Calculated properties

Compound	Symmetry	Case	Theory	Theoretical band gap [eV]	experiment
molybdenum mononitride	P6_3/mmc, #194	(10-10) facet, slab thickness = 9.9 Å	r2SCAN+rVV10	0.00	bulk MoN (phase not stated): band gap = 0 eV (a metal, no gap)
TiSn2S4Se2	Cm, #8	two-dimensional structure, 2 monolayers	r2SCAN+rVV10	0.41	-
KO3Br	R3m, #160	-	vdW-DF-cx	3.89	-
β-PdCu	-	(110) facet, slab thickness = 18.8 Å	DFT-r2SCAN	0.00	bulk PdCu (Pm-3m): band gap = 0 eV (metallic, no gap)
hafnium titanate	I4_1/a, #88	-	WC	3.22	HfTiO4 (orthorhombic, Pbcn): optical gap = 3.42 eV (nanostructure, nanocrystalline sputtered film, allowed indirect transition, optical transmission)
anatase TiO2	I41/amd	(110) surface, 6.6 Å film	DFT-HSE06	3.73	bulk TiO2 (anatase, I41/amd): band gap = 3.2 eV (bulk value)
AlFe2Si	Fm-3m, #225	-	DFT (LDA)	0.00	-
H2NiO2	P-3m1, #164	-	DFT-HSE06	4.64	band gap = 3.5 eV (powder, UV-Vis diffuse reflectance edge)
Ta6NbSbN8O8	P1	-	revPBE	2.18	-
RuIr	P4/mmm, #123	(110) facet, slab thickness = 9.5 Å	DFT-r2SCAN	0.00	-
TiIrSi2	P2_1/m, #11	(100) facet, slab thickness = 9.2 Å	DFT-PBE	0.00	-
L21 MnNi2Sb	-	(110) facet, slab thickness = 4.2 Å	DFT (LDA)	0.00	-